Computed values

B1 NaBr; DFT-r2SCAN; volume: 26 Å³ per atom; vs experiment: volume 26.64 Å³/atom (diffraction)
L12 MgAg3; DFT-r2SCAN; volume: 17 Å³ per atom; vs experiment: volume 17.34 Å³/atom (diffraction)